First-principles data

## orthorhombic ordered Hf0.5Zr0.5O2 (1 0 0) surface (space group Pmmn), slab thickness = 5.4 Å
HSE06@PBE results
ionization potential: 6.07 eV

## KO3Cl phase II (space group R3m), (11-20) surface, 14.3 Å film
r2SCAN results
surface energy: 0.18 J/m²

## rhombohedral ordered PbS0.5Se0.5 (space group R-3m), neutral native selenium interstitial, 28-atom simulation cell, with respect to the elemental phases
r2SCAN results
remark: doubtful: it includes the strain energy of another functional's geometry
defect formation energy: 1.41 eV

## monoclinic MgGeO3 (space group C2/m)
MACE-MPA-0 (machine-learned potential) results
lowest optical phonon at the zone centre (negative if imaginary): 131.6 cm⁻¹

## trigonal ordered CdS0.5Se0.5 (space group P3m1), neutral cadmium vacancy (next to 1 S and 3 Se), 36-atom simulation cell, with respect to the elemental phases
MACE-MPA-0 (machine-learned potential) results
defect formation energy: 2.23 eV

## monoclinic NbTiGe2Si2 (1 0 0) surface (space group C2), slab thickness = 4.3 Å
PBEsol results
surface energy: 1.68 J/m²

## beta-MgCl2 (space group P-3m1), sheet, 1 layer
HSE06@PBE results
ionization potential: 9.22 eV

## rhombohedral In7P5As2 (space group R3m)
GFN1-xTB (tight binding) results
bulk modulus: 63 GPa

## orthorhombic NiPtFe2 (1 1 0) surface (space group Pmmm), slab thickness = 8.5 Å
PBEsol results
mean distance to the nearest neighbour: 2.481 Å
distance between the film's outermost nuclei: 6.412 Å
shortest distance between two atoms: 2.433 Å

## monoclinic ordered SnS0.5Se1.5 (space group Pm), nanosheet, 2-layer
r²SCAN+rVV10 results
remark: doubtful
mean electron mass: 0.32 electron masses

## monoclinic GaAlO3 (space group C2/m), (001) surface, 5.6 Å film
PBEsol results
ionization potential: 6.70 eV

## tetragonal Te5Se3 (space group I4/mmm)
PBEsol results
remark: doubtful: the cell and its end members may not have kept one structure
energy of mixing from Te and Se in the Cmmm structure: 6.895 meV/atom

## trigonal TiSiC2 (space group P3m1), neutral titanium antisite on the silicon site, 36-atom simulation cell, with respect to the elemental phases
PBEsol results
defect formation energy: -0.51 eV

## YN (space group P63/mmc), neutral N vacancy, 48-atom cell
r2SCAN results
calculated widest gap near the Fermi level: 0.619 eV
calculated gap between filled and empty levels: 0.000 eV
measured: undoped YN (Fm-3m): band gap = 1.5 eV

## rhombohedral CrVTe3 (space group R-3)
LAK results
remark: doubtful: it includes the strain energy of another functional's geometry
energy of mixing from V2Te3 and Cr2Te3 in the R-3 structure: 28.95 meV/atom

## W2SeTe3 (space group Pm), sheet, 2 layers
optB88-vdW results
remark: doubtful
density of states within about 0.2 eV of the Fermi level: 0.156 states/eV per atom

## rock-salt TaC (1 1 0) surface (space group Fm-3m), slab thickness = 14.3 Å
SCAN results
density of states within about 0.2 eV of the Fermi level: 0.344 states/eV per atom

## trigonal MoWSe3Te (space group P3m1), neutral tungsten vacancy, 24-atom supercell
revPBE results
calculated gap between filled and empty levels: 0.000 eV

## Mg2AlNbO6 (space group R3), Au substituting for Mg (site 1 of 2), 12.5% Au
PBE results
net spin moment of the cell: 1 μB
largest spin moment on one atom: 0.474 μB

## orthorhombic ordered Hf0.75Zr0.25O2 (space group Amm2), neutral hafnium vacancy (site 2 of 2), 24-atom simulation cell, with respect to the elemental phases
PBE results
defect formation energy: 16.81 eV

## theta-Al2O3 (space group C2/m)
rigid-ion Morse (force field) results
volume: 8.9 Å³ per atom
measured: volume = 9.37 Å³/atom (diffraction)

## hexagonal MoSeTe (space group P6_3mc), nanosheet, 3-layer
HSE06 results
remark: doubtful: the run may have ended in a false, metastable or unconverged electronic or spin state
calculated smallest direct gap: 0.527 eV

## rhombohedral ordered In0.5Al1.5O3 (space group R3)
PBE results
volume: 9.7 Å³ per atom

## orthorhombic Ni3Pt3Fe2 (space group Pmm2), neutral platinum antisite on the iron site (site 2 of 2), 32-atom supercell
PBEsol results
mean outward shift of the defect site's first shell of neighbours: 0.043 Å
largest shift of a host atom: 0.109 Å